Computed values

r2SCAN predicts that rhombohedral B<sub>6</sub>C (space group #166) has a shear modulus of 170 GPa and a Young's modulus of 406 GPa. r²SCAN+rVV10 predicts that tetragonal Cd<sub>5</sub>OS<sub>4</sub> (space group #119) has a shear modulus of 15 GPa and a Young's modulus of 42 GPa. r²SCAN+U predicts that monoclinic Lu<sub>7</sub>BiMo<sub>4</sub>O<sub>24</sub> (lutetium bismuth molybdenum oxide) (space group #3) has a shear modulus of 77 GPa and a Young's modulus of 201 GPa. r²SCAN+rVV10 gives orthorhombic Be<sub>2</sub>LaB<sub>2</sub>O<sub>6</sub>F (space group #31) a shear modulus of 109 GPa and a Young's modulus of 269 GPa. r2SCAN predicts that Lu2Co3Ga9 (space group Cmcm) has a shear modulus of 77 GPa and a Young's modulus of 191 GPa. r2SCAN predicts that orthorhombic GeOF<sub>2</sub> (space group #33) has a shear modulus of 4 GPa and a Young's modulus of 12 GPa. r2SCAN predicts that orthorhombic Y<sub>2</sub>Te<sub>3</sub>S<sub>2</sub> (space group #63) has a shear modulus of 21 GPa and a Young's modulus of 53 GPa. r²SCAN+rVV10 predicts that rhombohedral Ba<sub>3</sub>SrBi<sub>3</sub> intermetallic (space group #161) has a shear modulus of 14 GPa and a Young's modulus of 36 GPa. r2SCAN gives hexagonal LiZnGa intermetallic (space group #194) a shear modulus of 31 GPa and a Young's modulus of 77 GPa. r2SCAN predicts that trigonal W<sub>2</sub>Ta<sub>2</sub>Ba<sub>3</sub>K<sub>2</sub>O<sub>15</sub> (space group #164) has a shear modulus of 48 GPa and a Young's modulus of 121 GPa. r²SCAN+rVV10 gives rhombohedral GaSbTe (space group #166) a shear modulus of 15 GPa and a Young's modulus of 38 GPa. r2SCAN gives monoclinic Zr<sub>3</sub>TiTa<sub>16</sub>N<sub>24</sub> (zirconium titanium tantalum nitride) (space group #12) a shear modulus of 171 GPa and a Young's modulus of 430 GPa. PBEsol predicts that orthorhombic La<sub>3</sub>Ni intermetallic (space group #62) has a shear modulus of 15 GPa and a Young's modulus of 41 GPa. r2SCAN predicts that Ti2VWC4 (space group I-4m2) has a shear modulus of 226 GPa and a Young's modulus of 541 GPa. r2SCAN predicts that full-Heusler SnTaCo<sub>2</sub> has a shear modulus of 91 GPa and a Young's modulus of 238 GPa. r²SCAN+rVV10 gives NbS3-I (space group P-1) a shear modulus of 28 GPa and a Young's modulus of 70 GPa. r²SCAN+rVV10 gives cubic mercury telluride (HgTe) (space group #216) a shear modulus of 13 GPa and a Young's modulus of 36 GPa. In experiments on HgTe (F-43m), the shear modulus is 14.7 GPa and the Young's modulus is 39.4 GPa (290 K, Hill average from single-crystal stiffnesses). r2SCAN predicts that rhombohedral In<sub>3</sub>Se<sub>4</sub> (indium selenide) (space group #166) has a shear modulus of 15 GPa and a Young's modulus of 39 GPa. r2SCAN predicts that monoclinic Zn<sub>2</sub>PtO<sub>4</sub> (zinc platinum oxide) (space group #13) has a shear modulus of 58 GPa and a Young's modulus of 156 GPa. r²SCAN+U predicts that rhombohedral La<sub>2</sub>CuAlO<sub>6</sub> (lanthanum copper aluminum oxide) (space group #148) has a shear modulus of 83 GPa and a Young's modulus of 217 GPa. r2SCAN gives monoclinic Zn<sub>2</sub>Mg<sub>5</sub>LiRbTe<sub>8</sub> (space group #5) a shear modulus of 5 GPa and a Young's modulus of 12 GPa. r2SCAN gives orthorhombic Ba<sub>3</sub>Ga<sub>2</sub>Ge<sub>2</sub> (barium gallium germanide) (space group #71) a shear modulus of 24 GPa and a Young's modulus of 59 GPa. r2SCAN gives trigonal TaNbC (tantalum niobium carbide) (space group #156) a shear modulus of 129 GPa and a Young's modulus of 330 GPa. r2SCAN predicts that hexagonal ScZrTc<sub>4</sub> intermetallic (space group #186) has a shear modulus of 38 GPa and a Young's modulus of 108 GPa. r2SCAN predicts that tetragonal Zr<sub>2</sub>CuSb<sub>3</sub> (zirconium copper antimonide) (space group #115) has a shear modulus of 48 GPa and a Young's modulus of 123 GPa. r²SCAN+U gives orthorhombic Ac<sub>2</sub>Cu<sub>2</sub>O<sub>5</sub> (actinium copper oxide) (space group #46) a shear modulus of 57 GPa and a Young's modulus of 152 GPa. r²SCAN+rVV10 predicts that tetragonal ReAlSi (rhenium aluminum silicide) (space group #107) has a shear modulus of 186 GPa and a Young's modulus of 439 GPa. r2SCAN gives MoBO3 (space group P-62c) a shear modulus of 57 GPa and a Young's modulus of 149 GPa. r2SCAN gives Hf2GaC (space group P63/mmc) a shear modulus of 110 GPa and a Young's modulus of 266 GPa. r2SCAN gives tetragonal Ba<sub>4</sub>Pd<sub>2</sub>Ge (barium palladium germanide) (space group #122) a shear modulus of 13 GPa and a Young's modulus of 33 GPa. r²SCAN+U predicts that tetragonal Nb<sub>2</sub>VO<sub>3</sub> (niobium vanadium oxide) (space group #123) has a shear modulus of 136 GPa and a Young's modulus of 342 GPa. r2SCAN predicts that triclinic Cu<sub>3</sub>In<sub>9</sub>Se<sub>14</sub> (copper indium selenide) (space group #1) has a shear modulus of 16 GPa and a Young's modulus of 40 GPa.